{"formula": "Pb2HfZrO6", "sg": "P4mm", "case": "-1.6% biaxial strain in the (110) plane", "xc": "HSE06@PBE", "calculated smallest direct gap [eV]": 3.573}
{"formula": "WSSe", "case": "2D form", "xc": "HSEsol", "calculated smallest direct gap [eV]": 2.217}
{"formula": "smithsonite (ZnCO3)", "case": "at 15 GPa", "xc": "DFT-PBE", "calculated smallest direct gap [eV]": 4.775}
{"formula": "GeSi2N4", "sg": "Pm", "case": "+1% biaxial strain in the (001) plane", "xc": "DFT-PBE", "calculated smallest direct gap [eV]": 3.455}
{"formula": "HfZrGeSiO8", "sg": "I-4, No. 82", "case": "under uniaxial strain of -2.4% in the [001] direction", "xc": "DFT-PBE", "calculated smallest direct gap [eV]": 4.226}
{"formula": "Ba2TiSnO6", "sg": "P4/mmm, No. 123", "case": "(001) in-plane biaxial strain of +2%", "xc": "BLYP", "calculated smallest direct gap [eV]": 0.964}
{"formula": "NaNbO3", "sg": "R3m, No. 160", "measured": "NaNbO3 (Pbcm): smallest direct gap 4.45 eV (295 K, spectroscopic ellipsometry)", "xc": "DFT (LDA)", "calculated smallest direct gap [eV]": 3.223}
{"formula": "Pb4S2SeTe", "sg": "Pm", "case": "+2.25% biaxial strain in the (100) plane", "xc": "DFT (LDA)", "remark": "doubtful: the gap is so narrow that the bands may be crossed or inverted", "calculated smallest direct gap [eV]": 0.442}
{"formula": "HfSSe", "sg": "P3m1, No. 156", "xc": "GW (G0W0 from PBE)", "calculated smallest direct gap [eV]": 2.411}
{"formula": "Ge3Si3N8", "sg": "Pm, No. 6", "xc": "DFT-PBE", "calculated smallest direct gap [eV]": 3.421}
{"formula": "SbAlSe2Te", "case": "sheet", "xc": "DFT-PBEsol", "calculated smallest direct gap [eV]": 0.556}
{"formula": "In3GaP2As2", "sg": "P-4m2, No. 115", "case": "shear strain of +4.5% between the [100] and [001] directions", "xc": "DFT-HSE06", "remark": "doubtful: the step to a band edge, which was taken from another method's bands, may not hold here", "calculated smallest direct gap [eV]": 0.435}
{"formula": "defect chalcopyrite HgGa2S4", "sg": "I-4, No. 82", "measured": "smallest direct gap 2.85 eV (single crystal, 300 K, approximate, onset of direct transitions, Schottky barrier photosensitivity spectrum)", "xc": "HSE06@PBE", "calculated smallest direct gap [eV]": 2.625}
{"formula": "In4AlP5", "sg": "Imm2", "case": "at 6 GPa", "measured": "Al0.2In0.8P (P63mc): band gap 1.8 eV (nanostructure, 300 K, broad cathodoluminescence peak assigned to the shell)", "xc": "HSE06@PBE", "calculated smallest direct gap [eV]": 2.037}
{"formula": "MgZn2O3", "sg": "Cc", "case": "-4.5% uniaxial strain along [001], other dimensions held", "measured": "MgZn2O3 (alloy, P63mc): band gap 3.99 eV (film, optical transmission)", "xc": "DFT-PBEsol", "calculated smallest direct gap [eV]": 1.593}
{"formula": "In3GaSe2S2", "sg": "R3m, No. 160", "case": "(0001) in-plane biaxial strain of -1.5%", "xc": "DFT (LDA)", "calculated smallest direct gap [eV]": 0.720}
{"formula": "YLuScAlO6", "sg": "R3", "xc": "DFT-r2SCAN", "calculated smallest direct gap [eV]": 5.000}
{"formula": "YGaN2", "sg": "P3m1", "case": "+1.2% biaxial strain in the (0001) plane", "xc": "DFT-HSE06", "calculated smallest direct gap [eV]": 2.043}
{"formula": "zinc-blende GaN", "sg": "F-43m, No. 216", "measured": "band gap 3.3 eV (zincblende, 0 K)", "xc": "DFT-HSE06", "calculated smallest direct gap [eV]": 2.792}
{"formula": "α-GaPO4", "case": "shear strain of +1.5% between the [1-100] and [0001] directions", "measured": "unstrained GaPO4 (P3121): band gap 7.1 eV", "xc": "r2SCAN+D3(BJ)-ATM", "calculated smallest direct gap [eV]": 5.537}
{"formula": "NaHZnSiO4", "sg": "P212121, No. 19", "xc": "HSE06@PBE", "calculated smallest direct gap [eV]": 5.415}
{"formula": "CsSnBrI2 perovskite", "sg": "P4/mmm, No. 123", "measured": "CsSnBrI2 (alloy, Pm-3m): band gap 1.37 eV (film, optical absorption onset)", "xc": "LAK", "calculated smallest direct gap [eV]": 0.551}
{"formula": "Sc3InAl2N6", "sg": "P4mm, No. 99", "case": "(001) in-plane biaxial strain of +1.6%", "xc": "rSCAN", "calculated smallest direct gap [eV]": 0.866}
{"formula": "Cd5HgS6", "sg": "P3m1, No. 156", "case": "shear strain of +1.12% between the [0001] and [11-20] directions", "xc": "HSE06@PBE", "calculated smallest direct gap [eV]": 1.548}
{"formula": "TiSiC2", "sg": "R3m, No. 160", "xc": "r2SCAN+D3(BJ)-ATM", "calculated smallest direct gap [eV]": 1.653}
{"formula": "In3AlGa2N6", "sg": "P31m", "xc": "GW (G0W0 from PBEsol)", "calculated smallest direct gap [eV]": 0.964}
{"formula": "HfZrNi2Sn2", "sg": "R3m, No. 160", "xc": "AM05", "calculated smallest direct gap [eV]": 0.916}
{"formula": "InF3", "sg": "R-3c, No. 167", "measured": "band gap 8.2 eV", "xc": "PBE+D3(BJ)", "calculated smallest direct gap [eV]": 4.189}
{"formula": "WSTe", "case": "2D form", "xc": "HSE06+D3(BJ)", "calculated smallest direct gap [eV]": 1.836}
{"formula": "β-Zn2P2O7", "sg": "C2/m, No. 12", "xc": "HSE03", "calculated smallest direct gap [eV]": 5.842}
{"formula": "Ca4P2O", "sg": "I4/mmm", "case": "+2.25% biaxial strain in the (110) plane", "xc": "HSE06@PBE", "calculated smallest direct gap [eV]": 2.452}
{"formula": "BeS", "sg": "P63/mmc, No. 194", "xc": "DFT (LDA)", "calculated smallest direct gap [eV]": 4.039}